Formula; Symmetry; Case; Method; Average volume per atom [Å³ per atom]; observed
rhombohedral Pb-Sn compound PbSn; R-3m, rhombohedral; -; MACE-MPA-0 (machine-learned potential); 29.9; -
orthorhombic ordered Si0.5Ge0.5; Pmm2, orthorhombic; -; GFN1-xTB (tight binding); 23.1; -
Al3P2As; Imm2; -; GFN1-xTB (tight binding); 21.4; -
trigonal ordered WSe1.75Te0.25; P3m1, trigonal; -; PBE+D3(BJ); 20.4; -
tetragonal calcium tungsten oxide (CaWO4); I41/a, tetragonal; -; PBE; 13.4; volume = 13.03 Å³/atom (diffraction)
orthorhombic AsCu3S4; Pmn21, orthorhombic; (001)-plane biaxial strain: -1.6%; r²SCAN; 17.7; unstrained AsCu3S4 (Pmn21): volume = 18.46 Å³/atom (diffraction)
rhombohedral KLuSTe; R3m, rhombohedral; -; PBE; 29.6; -
wurtzite GaSb; P63mc, hexagonal; -; PET-OMat-S+D3(BJ) (machine-learned potential); 28.8; -
orthorhombic titanium molybdenum niobium oxide (TiMo2NbO8); Cmm2, orthorhombic; -; PBE; 11.3; -
trigonal Cd2PbS2Se; P3m1, trigonal; -; MACE-MPA-0 (machine-learned potential); 30.1; -
InGaTe2; P63mc; -; vdW-DF-cx; 32.5; -
rhombohedral lutetium nickel iron oxide (LuNiFeO4); R3m, rhombohedral; (0001)-plane biaxial strain: +3.6%; PBE; 12.2; -